Simulation summary

With r²SCAN+U, we obtain for CrVO4 (C2) a volume of 11 Å³/atom. Measurements on CrVO4 (Cmcm) find a volume of 11.38 Å³/atom (diffraction).
With r²SCAN+rVV10, we obtain for KGe3As3 (Pnma) a volume of 25 Å³/atom.
With r²SCAN+U+rVV10, we obtain for Br2Cl6K2Mn3 (R-3m) a volume of 27 Å³/atom.
Calculations on Ag2F14ZnZr2 (C2/m) with DFT (r2SCAN) yield a volume of 14 Å³/atom.
With DFT (r2SCAN), we obtain for CuGaTa (Cmcm) a volume of 14 Å³/atom.
Calculations on ReON (R3m) with DFT-PBE yield a volume of 13 Å³/atom.
With DFT (r2SCAN), we obtain for KC4N3 (P-6m2) a volume of 12 Å³/atom.
With r²SCAN+rVV10, we obtain for ordered Hf0.5Zr0.5I3 (P-62m) a volume of 38 Å³/atom.
With DFT (r2SCAN), we obtain for PbGeF8 (C2/m) a volume of 14 Å³/atom.
With r²SCAN+rVV10, we obtain for Pb3Se3Te2Tl4 (R-3m) a volume of 32 Å³/atom.
Calculations on BiGdO4 (I41/a) with r²SCAN+rVV10 yield a volume of 13 Å³/atom.
Calculations on BaGe2Ni2O8 (P-1) with DFT (r2SCAN) yield a volume of 13 Å³/atom.